First-principles data

With r²SCAN, we obtain for rhombohedral Cr2Se3 (space group R-3) a largest atomic moment of 3.03 μB, a magnetisation of 0.68 T, a size of the spin polarisation at Fermi level of 100 % and a lead of parallel spins over the best other order of 15 meV per magnetic atom. Experiment gives it an ordered moment of 2.6 μB (for Cr, 6.5 K, quoted from the magnetic structure study of Adachi et al.).